Al2AsSb on GaIn3As4 at −1% strain, cation first was studied in r²SCAN (remark: positive if it keeps its carrier in the second material), where its valence-band offset ΔEv equals -0.0437 eV and its offset between the conduction band minima equals 0.778 eV.

As measured, ThS (Fm-3m) has a volume of 22.93 Å³/atom (diffraction). ThS (Fm-3m) was studied in PBE, where its mean atomic volume equals 23 Å³/atom.